Calculated properties

LDA (VWN) run on rock-salt CdTe (space group Fm-3m) finished: D(E) averaged from about 0.2 eV below to about 0.2 eV above E_F = 0.473 states/eV per atom, mean magnitude of the group velocity on the Fermi surface = 5.615 10⁵ m/s
PET-OMat-S (machine-learned potential) run on LaHg2 (space group P6/mmm) (remark: without LO-TO splitting) finished: maximum zone-center phonon frequency (no LO-TO splitting) = 109 cm^-1
PET-OMat-S (machine-learned potential) run on LaMn4Ga8 (space group I4/mmm) finished: ΔH_f = -0.3 eV atom⁻¹
PET-OMat-S+D3(BJ) (machine-learned potential) run on BaPbHf2O6 (space group P4/mmm) finished: volume = 14 Å^3/atom
HSE06@PBE run on HfO2 (space group P-3m1) finished: computed E_g (direct) = 6.759 eV; vs observed: HfO2 (monoclinic, P21/c): smallest direct gap 5.61 eV (powder, 300 K, diffuse reflectance)
r2SCAN run on white tin (Sn) finished: volume = 28 Å^3/atom; vs observed: volume 27.05 Å³/atom (diffraction)
PET-MAD-S 1.6 (machine-learned potential) run on Cd2SnGeO6 (space group R3), -0.5% biaxial strain parallel to (0001) finished: volume = 11 Å^3/atom
PBE run on GaAsP2Se6 (space group P21), +2% biaxial strain parallel to (100) finished: computed band-gap energy = 0.5 eV
PBEsol run on ScBN2 (space group P3m1), on the lattice of AlBN2 finished: direction-averaged optical dielectric constant = 8.431
PBE+D3(BJ) run on ordered W0.75Mo0.25S2 (space group Pmm2), -1.2% biaxial strain parallel to (010) finished: strain energy E_s = 5.087 meV per atom, average in-plane stress (tensile positive) = -3.756 GPa
r2SCAN+D3(BJ) run on TaWSe4 (space group P-3m1) finished: volume = 21 Å^3/atom
HSE06@PBE run on CsSrBr3 (space group Cm), same cell size and shape as CsSrI3 (remark: doubtful: the cells may differ in a second way, such as a distortion that only some of them made, so their differences needn't come from the stated change) finished: computed E_g (direct) = 5.168 eV